| crystal | space group | case | experiment | method | remark | highest zone-center phonon frequency [cm-1] |
|---|---|---|---|---|---|---|
| chalcopyrite MgSiN2 | I-42d | -2.4% biaxial strain in the (001) plane | unstrained MgSiN2 (wurtzite-derived orthorhombic, Pna21): highest zone-centre phonon 1026 cm⁻¹ (powder, Raman) | CHGNet 0.3.0 (machine-learned potential) | without LO-TO splitting | 757 |